formula  space group  system  method  remark  result  observed
Na1 Nb1 O3  No. 161  -  PET-OMat-S (machine-learned potential)  -  volume 13 Å³/atom  volume = 11.93 Å³/atom (84 K, diffraction)
Co  -  film with its surfaces parallel to the (110) planes, about 8 Å thick  r2SCAN  -  work function 4.5 eV  -
Pb5 S4 Se2 Sn1  No. 65  -  PBEsol  -  bulk modulus 58 GPa  -
MgAl7  R-3m  -  LDA  -  lattice constant a 2.783 Å; lattice constant c 59.32 Å; density 2.669 g/cm³; mean distance to the nearest neighbour 2.783 Å; mean distance from Mg to its 12 nearest neighbours 2.877 Å  -
B4 Mo1 Nb1  No. 191  (11-20) surface plane, 9.2 Å film  PBE  doubtful: it includes the strain energy of another functional's geometry  surface energy 2.3 J/m2  -
cubic BAs  F-43m  (110) surface, 15.3 Å film  LDA  -  electron affinity 4.9 eV  -
B-Ta2O5  C2/c  N substituting for O (site 1 of 3), 5% N  r2SCAN  -  net spin moment of the cell 1 μB; largest spin moment on one atom 0.543 μB  -
N4 Ti1 Zr3  No. 123  Hf incorporated on the Zr sublattice (Hf_Zr) (site 1 of 2), under +0.75% of biaxial strain in the (001) plane, 1 in 12  PW91  doubtful: it includes the strain energy of another functional's geometry  substitution energy 0.1 eV  -
wurtzite ZnSe  P63mc  (11-20) surface, 4.0 Å film  LDA  -  electron affinity 3.2 eV  ZnSe (cubic, F-43m): electron affinity = 4.09 eV
Co4 Fe5 Pd1  No. 123  -  PBEsol  -  density of states within about 0.4 eV of the Fermi level 0.860 states/eV per atom; spin polarisation near the Fermi level -64.20 %; largest spin moment on one atom 2.842 μB  -
Al2 C1 O1  No. 187  (11-20) surface plane, 5.2 Å film  PBEsol  doubtful: it includes the strain energy of another functional's geometry  surface energy 1.5 J/m2  -
Bi1 Li4 O12 Ta1 V2  No. 146  -  r2SCAN  doubtful: it includes the strain energy of another functional's geometry  energy of formation -2.3 eV/atom  -